Computed values

formula; space group; system; experimental value; method; remark; result
cubic ordered Ba0.5Sr0.5ZrO3; Fm-3m; at 4 GPa; -; PET-OMAD-S (machine-learned potential); -; mean atomic volume 14.0 Å3/atom
monoclinic Br4CaCd; P2/m; -; -; PBE+D3(BJ); -; mean atomic volume 30.4 Å3/atom
tetragonal Al8HfMn4; I4/mmm; -; -; DFT-PBE; -; "cell parameter a 8.680 Å; length of lattice vector c 4.894 Å; crystallographic density Dx 5.532 g/cm³; nearest-neighbor distance averaged over all atoms 2.555 Å"
trigonal Co3PdPt2; P3m1; -; -; DFT-PBEsol; -; magnetic moment 1.06 μ_B/atom
rhombohedral silver hydrogen fluoride; R-3m; -; -; DFT-PBE; -; "mean electronic dielectric constant ε∞ 2.346; orientationally averaged refractive index in the long-wavelength limit 1.532"
Zn2SnGeN4; Pc; -0.5% biaxial strain in the (010) plane; -; DFT-PBE; -; mean atomic volume 12.7 Å3/atom
Ca2SbVO6; P21/c; -; -; DFT-PBE; -; formation energy per atom -2.37 eV per atom
ReMoO5; Cc; -; -; WC; -; calculated VBM–CBM gap 0.00 eV
germanium monoselenide; -; isolated sheet; -; HSEsol; -; calculated VBM–CBM gap 1.21 eV
orthorhombic NbO4Ru; Cmmm; -; -; DFT-PBE; -; formation energy per atom -1.84 eV per atom
cubic perovskite calcium titanium oxide; -; -; CaTiO3 (orthorhombic perovskite, Pnma): band gap = 3.5 eV; GW (G0W0@PBE); -; calculated VBM–CBM gap 3.44 eV
rock-salt KCl; Fm-3m; -3.6% biaxial strain in the (001) plane, other dimensions held; unstrained KCl (Fm-3m): band gap = 8.5 eV; GW (G0W0@PBE); -; calculated Eg^dir 8.062 eV
rhombohedral BiC2CuO6; R-3; -; -; GW (G0W0@PBE); -; calculated VBM–CBM gap 1.99 eV
tetragonal BiK2Mg2Sb; P4mm; -; -; PBEsol+D3; -; mean atomic volume 31.3 Å3/atom
orthorhombic ordered Sc0.5In0.5N; Pmm2; -; -; MACE-MPA-0 (machine-learned potential); -; mean atomic volume 12.2 Å3/atom
L10 AuNi; -; AFM stacking of FM (100) layers; -; DFT-PBE; -; "cell parameter a 3.060 Å; length of lattice vector c 3.062 Å; crystallographic density Dx 14.81 g/cm³; nearest-neighbor distance averaged over all atoms 2.651 Å"
cubic Co2GeZn; Fm-3m; -; -; DFT-PBE; -; magnetic moment 0.04 μ_B/atom
Cd3Zn3S4Se2; P3m1; -; -; DFT-PBE; -; mh* (harmonic average over directions) 0.396 mₑ
rhombohedral ordered Hg0.2Mg0.8S; R3m; -; -; DFT-PBEsol; -; "crystallographic density Dx 3.292 g/cm³; nearest-neighbor distance averaged over all atoms 2.456 Å; cell parameter a 4.044 Å; length of lattice vector c 48.95 Å; average Mg-site bond length (4 nearest neighbors) 2.453 Å"
LaLuO3; C2/m; -; -; DFT-PBE; doubtful; mh* (harmonic average over directions) 2.286 mₑ
cubic O6PbRu2Sr; Fm-3m; -; -; MACE-MPA-0 (machine-learned potential); -; wavenumber of the lowest-lying optical phonon at the Brillouin zone centre (negative if imaginary) -187.7 cm^-1
InSb3Te6; -; isolated sheet, at the lattice parameters of BiSb3Te6; -; DFT-PBE; doubtful; electron affinity χ 4.83 eV
R8 germanium; R-3; -; Ge (diamond, Fd-3m): density = 5.35 g/cm³ (293 K); DFT-PBE; -; "crystallographic density Dx 5.574 g/cm³; nearest-neighbor distance averaged over all atoms 2.513 Å; cell parameter a 10.02 Å; length of lattice vector c 5.971 Å; closest interatomic contact involving germanium 2.509 Å"
NiAs-type BiRh; -; -; density = 12.5 g/cm³ (X-ray), a = 4.094, c = 5.663 Å (B8_1 (NiAs type)); DFT-PBE; -; "crystallographic density Dx 11.99 g/cm³; nearest-neighbor distance averaged over all atoms 2.803 Å; cell parameter a 4.177 Å; length of lattice vector c 5.717 Å; average Bi-site bond length (6 nearest neighbors) 2.803 Å"